First-principles data

HSE06 run on Be4OsGe (F-43m, no. 216), with the lattice vectors of Be4FeGe finished: N(E) within ~0.2 eV of EF = 0.066 states/eV per atom
vdW-DF3-opt1 run on V5Te2 (I4/mmm), on the lattice of V5Se2 finished: N(E) within ~0.2 eV of EF = 0.893 states/eV per atom
HSE06+D3(BJ) run on Ge3S4Te2 (P3m1, no. 156) finished: N(E) within ~0.2 eV of EF = 0.365 states/eV per atom
LDA run on V6GaPt (Pm-3) finished: N(E) within ~0.2 eV of EF = 1.509 states/eV per atom
PBEsol run on Re3Fe3Ga2 (Pmmm), on the lattice of Mn3Fe3Ga2 finished: N(E) within ~0.2 eV of EF = 1.111 states/eV per atom, spin polarization P close to the Fermi level = -21.77 %, maximum local spin moment = 1.761 Bohr magnetons
LDA run on Heusler TiFe2Sn (Fm-3m) finished: N(E) within ~0.2 eV of EF = 0.261 states/eV per atom, avg. Fermi velocity vF = 1.661 10⁵ m/s, G_VRH = 119.1 GPa, Young's modulus (Voigt–Reuss–Hill average) = 303.1 GPa, single-crystal elastic constant C11 = 382.0 GPa, single-crystal elastic constant C12 = 142.4 GPa
HSEsol run on Co2ZrSi2 (I4/mmm, no. 139), +1.5% isotropic strain within the (100) plane finished: N(E) within ~0.2 eV of EF = 0.295 states/eV per atom
GAM run on InAl3N2As2 (R3m, no. 160) finished: N(E) within ~0.2 eV of EF = 0.099 states/eV per atom
r²SCAN run on Ru3Ni7 (C2/m, no. 12) finished: N(E) within ~0.2 eV of EF = 0.866 states/eV per atom, spin polarization P close to the Fermi level = -18.41 %, maximum local spin moment = 1.779 Bohr magnetons
LDA run on UAu2 (P6/mmm, no. 191) (remark: not the ground state) finished: N(E) within ~0.2 eV of EF = 1.729 states/eV per atom, avg. Fermi velocity vF = 1.745 10⁵ m/s, spin polarization P close to the Fermi level = 73.04 %, maximum local spin moment = 1.719 Bohr magnetons; vs experimental value: ordered moment 1 μB (for U, 2 K, magnetometry and neutron diffraction)
r²SCAN run on AgAu2Pb (Cmc2_1, no. 36), -0.75% isotropic strain within the (100) plane (remark: doubtful) finished: N(E) within ~0.2 eV of EF = 0.357 states/eV per atom
LDA run on Co4PtNi (P-6m2) finished: N(E) within ~0.2 eV of EF = 0.817 states/eV per atom, spin polarization P close to the Fermi level = -58.51 %, maximum local spin moment = 1.709 Bohr magnetons, magnetocrystalline anisotropy energy (MAE, easy axis positive) = 0.065 meV per atom, magnetocrystalline anisotropy energy density (positive for an easy axis) = 0.942 MJ/m³, μ_orb of the most magnetic element = 0.071 Bohr magnetons
LDA run on Sb2AsS2 (C2/m, no. 12), +2.25% isotropic strain within the (001) plane finished: N(E) within ~0.2 eV of EF = 0.020 states/eV per atom
vdW-DF2 run on Pt2NiAgGa4 (Pm, no. 6) finished: N(E) within ~0.2 eV of EF = 0.333 states/eV per atom
r²SCAN+D3(BJ) run on simple cubic P, P = 2.5 GPa finished: N(E) within ~0.2 eV of EF = 0.283 states/eV per atom, avg. Fermi velocity vF = 16.72 10⁵ m/s
GAM run on Pb2ZnHgTe4 (P2/m, no. 10), P = 3 GPa finished: N(E) within ~0.2 eV of EF = 0.254 states/eV per atom